First-principles data

LaScO₃ (lanthanum scandium oxide) (space group P3m1, trigonal) was studied in SevenNet-0 (machine-learned potential) (remark: without LO-TO splitting), where its ω_max(Γ) equals 589 cm-1.
GaO₆SbSr₂ (space group P4/mbm, tetragonal) was studied in HSE06@PBE, where its calculated band gap E_g equals 2.38 eV. Experiment gives GaO6SbSr2 (I4/m) a band gap of 3.52 eV (powder, 295 K, diffuse reflectance).
Within PBE+D3(BJ), TiZrS4 (space group P-3m1) (on the lattice of HfZrS4) is found to have a calculated band gap E_g of 0.27 eV.
Within PBE, CSn₇ (space group P-43m, cubic) (-4.5% (001) biaxial strain) is found to have a V/N of 29.8 Å^3/atom.
Co₂NiO₇P (space group Cm, monoclinic) was studied in PBE+U, where its enthalpy of formation equals -1.61 eV/atom.
PbCoTaO5 (space group C2/c) was studied in PBE+U, where its maximum local spin moment equals 3.010 Bohr magnetons.
Within PBEsol, FeMnTa (space group Amm2, orthorhombic) is found to have a DOS near E_F (about ±0.4 eV) of 1.277 states/eV per atom, a spin polarisation near the Fermi level of -0.68 % and a maximum local spin moment of 0.625 Bohr magnetons.
Within PET-OMat-S (machine-learned potential), Ag₆Co₅Ni (space group P3m1, trigonal) is found to have a VRH shear modulus G of 40.58 GPa, a Hill Young's modulus E_H of 109.7 GPa, an elastic stiffness c11 of 198.8 GPa, an elastic stiffness c12 of 110.2 GPa, an elastic stiffness c13 of 75.97 GPa and an elastic stiffness c33 of 194.4 GPa.
CCr₃Hf₃N₅ (space group P3m1, trigonal) was studied in PBE, where its magnetic moment per atom equals 0.60 μ_B/atom.
Within PBE0, AlGaN₂ (space group P3m1, trigonal) is found to have a calculated band gap E_g of 4.72 eV.
In₃N₄Sc (space group Pm-3m, cubic) (uniaxially strained by +2.4% along [111], zero transverse strain) was studied in PET-MAD-S 1.6 (machine-learned potential) (remark: without LO-TO splitting), where its ω_max(Γ) equals 485 cm-1.
S₅TaV (space group I4mm, tetragonal) was studied in PBE, where its V/N equals 32.0 Å^3/atom.
Within PBE, Ir₃NiSi₈ (space group Pmmm, orthorhombic) is found to have a ρ of 7.913 g/cm3, a mean nearest-neighbor separation of 2.414 Å, a cell parameter a of 3.987 Å, a lattice parameter b of 5.684 Å, a lattice constant c of 7.963 Å and an average distance from the Ir site to its 8 nearest neighbors of 2.470 Å.
Within LDA, AlBNP (space group P-6m2, hexagonal) (remark: without LO-TO splitting) is found to have an ω_max(Γ) of 1037 cm-1.
hexagonal close-packed elemental tantalum was studied in LDA, where its V/N equals 17.6 Å^3/atom. When Ta (P-421m) is measured, the volume is 18.41 Å³/atom (diffraction).
GeIn₂Te₄ (space group I-4m2, tetragonal) (external pressure of 2 GPa) was studied in PBEsol, where its calculated band gap E_g equals 0.00 eV.
KLaO₆Ti₂ (space group Fm-3m, cubic) was studied in PBEsol, where its relative energy E_rel (reference: Pmm2 ordering) equals 55.64 meV/atom.
Within PBE, MgS (magnesium monosulfide) (space group P6₃mc, hexagonal) is found to have a static dielectric constant of 6.7. In experiments on MgS (rock salt, Fm-3m), the static permittivity is 11.
hexagonal lanthanum(III) oxide (+1% (0001) biaxial strain) was studied in HSE06, where its calculated minimum direct band gap equals 5.407 eV. Experimentally, La2O3 (C-form, Ia-3) has an optical gap of 5.6 eV (film, onset of strong absorption, UV absorption edge).
Within PET-MAD-S 1.6+D3(BJ) (machine-learned potential), HfO₂ (hafnium dioxide) (space group Pa-3, cubic) is found to have a VRH shear modulus G of 109.5 GPa, a Hill Young's modulus E_H of 287.6 GPa, an elastic stiffness c11 of 420.1 GPa, an elastic stiffness c12 of 174.0 GPa, an elastic stiffness c44 of 101.4 GPa and a Poisson's ratio (Voigt–Reuss–Hill average) of 0.313. Measurements on HfO2 (P21/c) find a shear modulus of 109.2 GPa (powder, sonic resonance at room temperature). Measurements on HfO2 (monoclinic, P21/c) find a Young's modulus of 246 GPa (ceramic, 298 K). Measurements on HfO2 (phase not stated) find a Poisson's ratio of 0.2.
Within r2SCAN0, C₄Si₃Ti (space group P3m1, trigonal) is found to have a calculated minimum direct band gap of 3.192 eV.
A nanosheet of In₂SeTe was studied in PBE (remark: doubtful), where its ionization potential (IP) equals 5.43 eV.
Within GFN1-xTB (tight binding), GeSi5C5Sn (space group P3m1) (-2.4% biaxial strain in the (0001) plane) is found to have a DOS near E_F (about ±0.4 eV) of 0.235 states/eV per atom.
Ge₃SSeTe (space group Cm, monoclinic) (sheared by +6.75% between the [010] and [001] axes) was studied in PBE0@PBE, where its calculated minimum direct band gap equals 1.330 eV.